| Compound | Space group | System | Theory | Remark | Result | observed |
|---|---|---|---|---|---|---|
| ordered Cs1.5Rb0.5O | No. 115 | - | PBEsol | - | average volume per atom 28.3 Å³/atom | - |
| Fe2BaSi | No. 194 | - | HSE06 | doubtful: the cell isn't fully relaxed | average volume per atom 22.9 Å³/atom | - |
| Bi2InO4F | C2/m | -0.8% biaxial strain in the (001) plane | GLLB-SC | - | calculated minimum direct band gap 4.085 eV | - |
| ScYTe4 | No. 5 | - | PBEsol | - | calculated band-gap energy 0.00 eV | - |
| SnGe11Si2 | No. 160 | at 2 GPa | r2SCAN | - | ΔV/V_0 -2.537 % | - |
| Hf3Sr4O10 | No. 139 | - | PBEsol | - | formation energy -3.40 eV/atom | - |
| InPt2Zr | No. 221 | - | r2SCAN+SOC | doubtful: it includes the strain energy of another functional's geometry | formation energy -0.83 eV/atom | - |
| BiNaRb2 | No. 194 | lattice parameters set to K2NaBi values | B3LYP | - | calculated minimum direct band gap 0.967 eV | - |
| SnY4Te4 | No. 12 | -0.75% biaxial strain parallel to (100) | r2SCAN | - | maximum first-shell bond length around yttrium 3.142 Å; strain along the (100) plane normal 0.538 % | - |
| Pd3O8 | No. 148 | lattice parameters set to Ni3O8 values | r2SCAN | - | N(E) within ~0.4 eV of E_F 0.473 states/eV per atom | - |
| RbNa5As2 | Immm | - | r2SCAN | - | formation energy -0.50 eV/atom | - |
| ordered Hf0.25Ti0.75Ge | No. 47 | under +2.25% shear between [100] and [010] | r2SCAN | - | ⟨d_NN⟩ 2.632 Å; shortest Ti–neighbor distance in the first coordination shell 2.598 Å; maximum first-shell bond length around titanium 3.072 Å | - |
| NiPdSb4 | No. 123 | - | HSE06 | doubtful: it includes the strain energy of another functional's geometry | formation energy -0.21 eV/atom | - |
| Ga4RhIr | No. 123 | - | LDA | doubtful: it includes the strain energy of another functional's geometry | formation energy -0.35 eV/atom | - |
| HfPbSe3 | No. 38 | - | SCAN | - | calculated band-gap energy 0.50 eV | - |
| Ti3SnS8 | No. 166 | - | GFN1-xTB (tight binding) | doubtful: it relaxed to a cell whose proportions differ from the given one's by over 8% | N(E) within ~0.4 eV of E_F 0.592 states/eV per atom | - |
| TiWNb2O8 | No. 65 | - | r2SCAN | - | average volume per atom 11.3 Å³/atom | - |
| La3Se4 | R-3m | - | optPBE-vdW | - | formation energy -1.97 eV/atom | La3Se4 (I-43d): formation enthalpy = -1340 kJ/mol, or -1.984 eV/atom (298 K) |
| In7As4Sb3 | No. 146 | - | PBEsol0 | - | average volume per atom 30.0 Å³/atom | - |
| C6HCl2N3O6 | C2 | at 1.5 GPa | LDA | doubtful | hole conductivity effective mass (directional harmonic mean) 4.128 m0 | - |
| V2Ba3O7 | No. 139 | - | SOGGA11 | - | N(E) within ~0.4 eV of E_F 0.383 states/eV per atom; spin polarisation near the Fermi level 9.60 %; largest atomic spin magnetic moment 0.188 Bohr magnetons | - |
| SnMn3 | No. 194 | at 2 GPa | r2SCAN | - | magnetic moment 2.74 μB/atom | - |
| Ni3Pd3Fe2 | No. 47 | - | PBEsol | - | average volume per atom 12.4 Å³/atom | - |
| Co9FeTi2 | No. 123 | - | PET-OMat-S (machine-learned potential) | - | bulk elastic modulus 154 GPa | - |